Task: estimate the SevenNet-0 (machine-learned potential) result for rhombohedral Al₂ScTiO₆ (R3, #146) (remark: without LO-TO splitting).
Answer: top zone-centre optical mode 652 1/cm

Task: estimate the optB86b-vdW result for rhombohedral NbTaKNaO₆ (R3, #146) (remark: doubtful: it includes the strain energy of another functional's geometry).
Answer: formation enthalpy -2.8 eV atom⁻¹

Task: estimate the PBE result for rhombohedral AlYSc₂O₆ (R3, #146).
Answer: volume per atom 12 Å³ per atom

Task: estimate the PBEsol result for rhombohedral NiPt (R3̄m, #166).
Answer: calculated band gap Eg 0.0 eV
When Pt0.5Ni0.5 (alloy, disordered fcc, Fm-3m) is measured, the band gap is 0 eV (a metal, no gap).

Q: What does LDA give for GeSi2C3 (P3m1) (remark: doubtful: it includes the strain energy of another functional's geometry)?
A: The formation enthalpy is 0.5 eV atom⁻¹.

Task: estimate the PBEsol result for cubic Mg₃PCl₃ (Pm3̄m, #221).
Answer: shear modulus (VRH average) 37.59 GPa, Hill Young's modulus EH 92.39 GPa, elastic stiffness c11 113.2 GPa, elastic stiffness c12 28.56 GPa and elastic stiffness c44 34.72 GPa

Task: estimate the r²SCAN result for monoclinic Nb₇TaC₄N₄ (C2, #5) (+1.6% biaxial strain in the (001) plane).
Answer: length of lattice vector a 8.423 Å, lattice constant b 10.57 Å, lattice parameter c 5.738 Å, crystallographic density Dx 8.519 g/cc, ⟨dNN⟩ 2.226 Å and shortest bond length from Ta to its first coordination sphere 2.224 Å

Q: What does PBE+U give for rhombohedral Fe₃SbO₄F₃ (R32, #155)?
A: The formation enthalpy is -1.9 eV atom⁻¹.

Q: What does SCAN give for IrBi3 (Im-3)?
A: The calculated band gap Eg is 0.0 eV.

Q: What does EAM (force field) give for B2 AlCo (at 15 GPa)?
A: The volume per atom is 12 Å³ per atom.

Task: estimate the PBE result for monoclinic Sn₄SSe₂Te (Cm, #8).
Answer: formation enthalpy -0.4 eV atom⁻¹

Task: estimate the PBE+D3(BJ) result for rhombohedral RbAsF₆ (R3̄, #148).
Answer: volume per atom 16 Å³ per atom

Q: What does TPSS give for PtCu2 (I4/mmm)?
A: The density of states within about 0.2 eV of the Fermi energy is 0.376 states/eV per atom and the Fermi-surface average of vF is 7.858 10⁵ m/s.

Q: What does PBE give for cubic NiHfSi (F4̄3m, #216) (-2.25% biaxial strain in the (001) plane)?
A: The crystallographic density Dx is 9.370 g/cc, the ⟨dNN⟩ is 2.482 Å, the shortest bond length from Hf to its first coordination sphere is 2.482 Å, the d_max from Hf to its first coordination shell is 2.482 Å and the lattice strain Δd/d0 of the (001) planes is 1.751 %.

Task: estimate the LDA result for tetragonal Ge₃Si (P4̄m2, #115).
Answer: shear modulus (VRH average) 58.74 GPa, Hill Young's modulus EH 141.4 GPa, elastic stiffness c11 165.6 GPa, elastic stiffness c12 23.28 GPa and elastic stiffness c13 49.94 GPa

Task: estimate the HSE06@PBE result for PbFCl-type BaFI.
Answer: calculated direct gap Eg,dir 4.812 eV

Q: What does PBE+D3 give for AgI (Fm-3m) (+1.6% biaxial strain in the (001) plane)?
A: The volume per atom is 29 Å³ per atom.
In experiments on unstrained AgI (P6mm), the volume is 34.45 Å³/atom (diffraction).

Task: estimate the PBEsol result for monoclinic MoTi₃Si₃Ge (Pm, #6) (-1.5% biaxial strain in the (001) plane).
Answer: calculated band gap Eg 0.0 eV

Q: What does GFN1-xTB (tight binding) give for Ti4NbN5 (R-3m) (+3% uniaxial strain along [0001], other dimensions held)?
A: The energy relative to the unstrained structure is 8.355 meV atom⁻¹ and the tension-positive uniaxial stress is 9.193 GPa.

Task: estimate the LDA result for tetragonal WNbSr₂O₆ (P4/m, #83).
Answer: density of states within about 0.2 eV of the Fermi energy 0.227 states/eV per atom

Q: What does HSE06 give for tetragonal PtMn₃N (P4̄m2, #115)?
A: The net magnetization is 0.0 Bohr magnetons per atom.

Task: estimate the GW (G₀W₀@PBE) result for wurtzite BN.
Answer: calculated band gap Eg 6.7 eV
When BN (phase not stated) is measured, the band gap is 5.9 eV (298 K).

Task: estimate the PBE+rVV10L result for a sheet of MnGa2S4 (+0.75% biaxial strain in its plane).
Answer: density of states within about 0.2 eV of the Fermi energy 0.276 states/eV per atom, spin polarization near EF 17.91 % and maximum local spin moment 3.972 μ_B

Task: estimate the PBE+D3(BJ) result for triclinic Bi₃As₅O₁₂ (P1, #1) (remark: doubtful).
Answer: hole effective mass (harmonic mean over directions) 3.229 m0